Simulation summary

trigonal CuHgO2 (#156) by RPBE -> volume per atom 15.2 Å^3/atom
tetragonal MgZn3O4 (#121) by HSE06@PBE -> theoretical energy gap 3.11 eV; vs experiment: MgZn3O4 (alloy, P63mc): band gap 3.83 eV (film, optical absorption)
hexagonal Zr2InB (#194) by r²SCAN -> ΔH_f -0.53 eV per atom
delafossite AgTaN2 by PBEsol -> directional harmonic mean hole mass ⟨1/m_h*⟩⁻¹ 0.323 m0